With GFN1-xTB (tight binding), we obtain for anti-CdI2-type dititanium oxide (-0.5% strain applied along the [0001] axis) a V/N of 12.5 A^3/atom.
With AM05, we obtain for Ag2Au6GeSb [C2] (on the lattice of Ag2Au6InSb) an electronic density of states near the Fermi level (within about 0.2 eV) of 0.256 states/eV per atom.
With SCAN, we obtain for Ba6AlBiSb [P-6] a calculated VBM–CBM gap of 0.00 eV.
Calculations on Mo₃VS₈ [Cmcm, No. 63] with HSE yield an electronic density of states near the Fermi level (within about 0.4 eV) of 0.239 states/eV per atom.
With PET-OMat-S+D3(BJ) (machine-learned potential), we obtain for alpha-tungsten hexachloride (P = 1.5 GPa) a V/N of 23.5 A^3/atom. Experimentally, WCl6 (R-3) at ambient pressure has a volume of 25.50 Å³/atom (diffraction).
Calculations on BaHSeBr [P63mc] with AM05 yield a lowest optical-branch frequency at the BZ center (negative for an imaginary mode) of 33.14 cm-1.
With GAM, we obtain for Lu₄NO₃ [Pm3̄m, No. 221] (with the lattice vectors of Sc₄NO₃) a B0 of 312 GPa.
Calculations on Ti₃Ru₃C₄ [P3m1, No. 156] with HSE03 yield a calculated VBM–CBM gap of 0.35 eV.
Calculations on rhombohedral bismuth ferrite (shear strain of +1.8% between the [11̄00] and [112̄0] directions) with r2SCAN+rVV10 yield a calculated Eg^dir of 1.942 eV.
With r²SCAN, we obtain for MgPb₃SnSe₅ [R3m, No. 160] a V/N of 27.2 A^3/atom.
Calculations on W₆PtAl [P4/mmm, No. 123] (with the lattice vectors of W₆PtNi) with r²SCAN yield an electronic density of states near the Fermi level (within about 0.2 eV) of 0.525 states/eV per atom.
Calculations on HfTi5C2 [Pm] with PET-OMat-S (machine-learned potential) yield a V/N of 15.2 A^3/atom.